- NaAg7Cd4Si4Te8Se8 (P1): r2SCAN+rVV10 calculated VBM–CBM gap 0.8 eV
- Sn₃Ag₅Ba₂ (No. 72): r2SCAN+rVV10 cell volume per atom 26 Å³/atom
- ordered InSe₀.₅S₀.₅ (No. 156): optB86b-vdW calculated density 4.36 g/cm^3, energy relative to competing phases 122 meV atom⁻¹
- Gd₄CaO₇ (No. 2): an estimate of Ce³⁺'s light (PBEsol ΔSCF and a learned potential's force constants) estimated Stokes shift of the Ce³⁺ emission 0.31 eV, predicted full width at half maximum of each of the two Ce³⁺ emission sub-bands at 300 K 233 meV